Simulation summary

## MoMn₂Ga (P4/mmm)
TM results
remark: doubtful
calculated band gap: 0.00 eV

## Ti₃W₂Zn (P4/mmm)
HSE06 results
calculated band gap: 0.00 eV

## TiSe₂ (Fd3̄m), (001) facet, 7.5 Å film
PBEsol results
calculated band gap: 0.00 eV
experimental value: bulk TiSe2 (P-3m1): band gap 0.07 eV

## Hf₄Ni₂AsP (P1̄)
HISS results
calculated band gap: 0.00 eV

## ordered SnS₀.₂₅Se₁.₇₅ (Cm)
r2SCAN-L results
calculated band gap: 0.93 eV

## Sc₂Pt₄AlGe (Amm2), (010) facet, 3.5 Å film
r2SCAN+SOC results
calculated band gap: 0.00 eV

## V2RhGa (I4/mmm), (100) surface, 6.2 Å film
r2SCAN results
calculated band gap: 0.00 eV

## Y2IrSi (Amm2), (010) surface, 8.3 Å film
HSE12 results
calculated band gap: 0.00 eV

## Ni₂PTe₂ (P6₃/mmc), sheet, 2 layers
HSE06+D3(BJ) results
calculated band gap: 0.00 eV

## Sr₅O₄ (I4/m), (100) facet, 8.2 Å film
PBEsol results
calculated band gap: 0.00 eV

## TiV₂Ge₂ (P4/mbm)
AM05 results
calculated band gap: 0.00 eV

## NiV₂Se₄ (C2/m), (010) facet, 5.0 Å film
HSE06 results
calculated band gap: 0.00 eV